Computed values

Within LAK, KYbSiS4 (P2_1) is found to have a lattice constant a of 6.437 Å, a lattice constant b of 6.663 Å, a lattice constant c of 8.466 Å and a cell angle β of 107.23 degrees. As measured, it has a = 6.316, b = 6.557, c = 8.571 Å (single crystal, 298 K, single-crystal X-ray diffraction, on the paper's own axes).
Within PBE, half-Heusler MnIrSn is found to have a lattice constant a of 6.147 Å. Experiment gives MnIrSn (F-43m) a = 6.182 Å (diffraction).
Rb4Ge(P2S6)2 (C2/c) was studied in optB86b-vdW, where its volume equals 26.7 Å³ per atom. In experiments on it, the volume is 27.35 Å³/atom (293 K, diffraction).
Within BLYP, CoS2 (Pa-3) is found to have a net moment of 0.33 μB per atom. As measured, it has a net moment of 0.31 μB/atom (from the magnetisation, on a single crystal).
Within PBE, Zr2InC MAX phase is found to have a bulk modulus of 119 GPa. In the lab, it shows a bulk modulus of 127 GPa (211 MAX phase, hexagonal, powder, high-pressure XRD in DAC).
Within BLYP, B1 LiCl is found to have an isotropic shear modulus of 16.4 GPa, an isotropic Young's modulus of 41.3 GPa, an isotropic Poisson's ratio of 0.263, an elastic constant C11 of 41.1 GPa, an elastic constant C12 of 23.0 GPa and an elastic constant C13 of 23.0 GPa. As measured, it has a shear modulus of 19.3 GPa, a Young's modulus of 47.97 GPa (NaCl structure, polycrystal, 298 K, Voigt-Reuss-Hill average of single-crystal constants, from single-crystal elastic constants), a Poisson's ratio of 0.245 (298 K), a C11 of 49.4 GPa (single crystal, 300 K) and a C12 of 23.1 GPa (single crystal, 295 K).
Within QSGW with the vertex, NaInTe2 (I4/mcm) (at the r2SCAN+rVV10 geometry) is found to have a theoretical least direct gap of 1.95 eV.
Eu3S4 (I-43d) was studied in revPBE, where its volume equals 23.2 Å³ per atom. In experiments on it, the volume is 20.52 Å³/atom (diffraction).
L10 TiRh was studied in HSE06, where its volume equals 14.6 Å³ per atom. When it is measured, the volume is 14.95 Å³/atom (diffraction).
Within HSE06, Tl2BiP2S7 (C2/c) is found to have a volume of 27.8 Å³ per atom. When Tl2BiP2S7 (C2/c) is measured, the volume is 25.30 Å³/atom (175 K, diffraction).
Within SCAN, K2Mn(SO4)2·2H2O (P-1) is found to have a lattice constant a of 6.504 Å, a lattice constant b of 7.263 Å, a lattice constant c of 10.639 Å, a cell angle α of 72.66 degrees, a cell angle β of 74.10 degrees and a cell angle γ of 69.93 degrees.
ErSi (Cmcm) was studied in revTPSS, where its volume equals 20.4 Å³ per atom. When it is measured, the volume is 20.49 Å³/atom (diffraction).
TlBiS2 (R-3m) was studied in r2SCANh, where its lattice constant a equals 4.114 Å and its lattice constant c equals 22.304 Å. As measured, TlBiS2 (R-3m) has a = 4.15 Å (rhombohedral, hexagonal axes).
Cs2Ag2TiS4 (P42/mcm) (on the r2SCAN+rVV10 structure) was studied in G₀W₀@r2SCAN, plus r2SCAN's shift by spin-orbit coupling, where its theoretical least direct gap equals 3.28 eV.
YTe3 (Cmcm) was studied in optB86b-vdW, where its lattice constant a equals 4.319 Å, its lattice constant b equals 25.604 Å and its lattice constant c equals 4.327 Å.
Within PBE, chalcopyrite CuAlS2 (I-42d) is found to have a bulk modulus of 80 GPa. In the lab, it shows a bulk modulus of 94 GPa (chalcopyrite).